Computed values

Task: estimate the PET-OMAD-S (machine-learned potential) result for SnSi7 (space group P-43m) ((001) in-plane biaxial strain of +0.5%).
Answer: energy relative to the unstrained cell 0.419 meV/atom and mean in-plane stress, positive in tension 0.598 GPa

Task: estimate the HSE06@PBE result for ferroelectric lithium metaniobate (space group R3c) (-1.5% [11-20] uniaxial strain, lateral dimensions fixed).
Answer: calculated band gap 5.45 eV
When unstrained LiNbO3 (trigonal, R3c) is measured, the band gap is 4.2 eV (single crystal).

Task: estimate the Stillinger-Weber (force field) result for Cd2ZnSe3 (space group I-4m2) (-3% biaxial strain in the (001) plane, other dimensions held).
Answer: energy relative to the unstrained cell 20.78 meV/atom and mean in-plane stress, positive in tension -4.487 GPa

Q: What does r2SCAN meta-GGA give for C15 yttrium dialuminide?
A: The density of states within about 0.2 eV of the Fermi level is 0.532 states/eV per atom, the shear modulus (Hill average) is 66.33 GPa, the Young's modulus (Hill average) is 158.1 GPa, the elastic constant C11 is 189.4 GPa, the elastic constant C12 is 33.34 GPa and the elastic constant C44 is 59.50 GPa.
Measurements on YAl2 (Fd-3m) find a C11 of 171 GPa.

Task: estimate the optB88-vdW result for TiHf2SiO8 (space group I-4m2) (under uniaxial strain of +2.4% in the [110] direction).
Answer: volume 11.5 Å³ per atom

Q: What does PBE+D3 give for InAlP2 (space group P3m1) (-0.5% biaxial strain in the (0001) plane)?
A: The calculated band gap is 1.36 eV.
In the lab, In0.5Al0.5P (zincblende random alloy, F-43m) shows a smallest direct gap of 2.6 eV (film, low-temperature optical absorption).

Q: What does rev-vdW-DF2 give for SnBi2Sb2Te7 (space group P3m1) (+2.4% biaxial strain in the (0001) plane)?
A: The strain normal to the (0001) plane is -2.668 %.

Q: What does DFT (PBEsol) give for rock-salt lithium chloride ((110) in-plane biaxial strain of +0.8%)?
A: The density is 2.147 g/cm³, the mean distance to the nearest neighbour is 2.535 Å, the shortest distance from Li to its first shell of neighbours is 2.535 Å, the longest distance from Li to its first shell of neighbours is 2.551 Å and the strain normal to the (110) plane is -0.434 %.
Experimentally, unstrained LiCl (rock-salt, Fm-3m) has a density of 2.068 g/cm³ (298 K).

Task: estimate the DFT (PBE) result for CrTa2N3 (space group Immm).
Answer: volume 10.3 Å³ per atom

Task: estimate the DFT (PBEsol) result for CoPd (space group R-3m) ((0001) in-plane biaxial strain of -0.75%) (remark: not the ground state).
Answer: volume 12.6 Å³ per atom

Task: estimate the TPSS result for SrSbFeMnO6 (space group R3) (remark: doubtful: the gap is so narrow that the bands may be crossed or inverted).
Answer: calculated band gap 0.12 eV

Q: What does CHGNet 0.3.0+D3(BJ) (machine-learned potential) give for WSSe (space group P-3m1)?
A: The lowest optical phonon at the zone centre (negative if imaginary) is 19.09 cm⁻¹.

Q: What does DFT-LDA give for rock-salt HfN (space group Fm-3m)?
A: The density of states within about 0.2 eV of the Fermi level is 0.293 states/eV per atom and the mean Fermi velocity is 11.22 10⁵ m/s.

Task: estimate the DFT-LDA result for disilicon dinitride oxide (space group Cmc2_1).
Answer: mean electron mass 0.48 electron masses

Task: estimate the revPBE result for Ba2AsTaO6 (space group P4/mmm) (remark: doubtful: it includes the strain energy of another functional's geometry).
Answer: energy of formation -2.25 eV per atom

Task: estimate the PBEsol+D3(BJ)+SOC result for NaCl-type mercury(II) sulfide (pressurized to 8 GPa).
Answer: volume 18.2 Å³ per atom
In experiments on HgS (F-43m) at ambient pressure, the volume is 25.05 Å³/atom (diffraction).

Task: estimate the DFT (PBEsol) result for Ti2Hf2N3 (space group R3m) (same cell size and shape as Hf2Zr2N3).
Answer: density of states within about 0.2 eV of the Fermi level 0.706 states/eV per atom

Q: What does r2SCAN meta-GGA give for Pb2Ca (space group P6_3/mmc)?
A: The energy of formation is -0.40 eV per atom.

Q: What does r2SCAN meta-GGA give for VGeSi (space group Fdd2) (under uniaxial strain of +1.5% in the [100] direction)?
A: The longest distance from Ge to its first shell of neighbours is 2.792 Å and the mean transverse strain is -0.269 %.

Task: estimate the r2SCAN+D3(BJ) result for B2NP (space group P-6m2).
Answer: mean electron mass 0.12 electron masses

Q: What does DFT (PBE) give for CaSrC2O6 (space group Pmc2_1) (+2.25% biaxial strain parallel to (001), zero out-of-plane strain)?
A: The calculated band gap is 4.70 eV.

Task: estimate the DFT (PBEsol) result for GeSi2C3 (space group Cm).
Answer: energy of formation 0.62 eV per atom

Task: estimate the HSE06@PBE result for silicon(IV) selenide (space group Ibam).
Answer: calculated smallest direct gap 2.700 eV

Q: What does DFT (PBE) give for AlY3O6 (space group Cm)?
A: The volume is 13.4 Å³ per atom.

Q: What does LAK give for AlIn3N4 (space group Pm)?
A: The mean electron mass is 0.12 electron masses.

Q: What does DFT (PBE) give for Ca2ScNbO6 (space group Pmm2) (remark: doubtful: it includes the strain energy of another functional's geometry)?
A: The energy of formation is -2.99 eV per atom.

Q: What does DFT (PBEsol) give for a free-standing 2D crystal of GeSSe (biaxial in-plane strain ε = +2%) (remark: doubtful: it includes the strain energy of another functional's geometry)?
A: The energy relative to the unstrained cell is 21.47 meV/atom.

Task: estimate the PET-OMAD-S (machine-learned potential) result for W3TaCN3 (space group Cm).
Answer: lowest optical phonon at the zone centre (negative if imaginary) 63.59 cm⁻¹

Task: estimate the PBE0@PBE result for Re3S4Cl (space group P-1) (+3% biaxial strain parallel to (001), zero out-of-plane strain).
Answer: calculated band gap 2.81 eV

Q: What does AM05 give for CsCl-type AuCd?
A: The density of states within about 0.4 eV of the Fermi level is 0.247 states/eV per atom.

Task: estimate the r2SCAN meta-GGA result for Al3Cu2Ag (space group Fmm2).
Answer: volume 14.7 Å³ per atom

Task: estimate the DFT (PBEsol) result for willemite-II trisilicon tetranitride (space group I-43d).
Answer: static permittivity 9.5
As measured, Si3N4 (amorphous) has a static permittivity of 7.2 (298 K).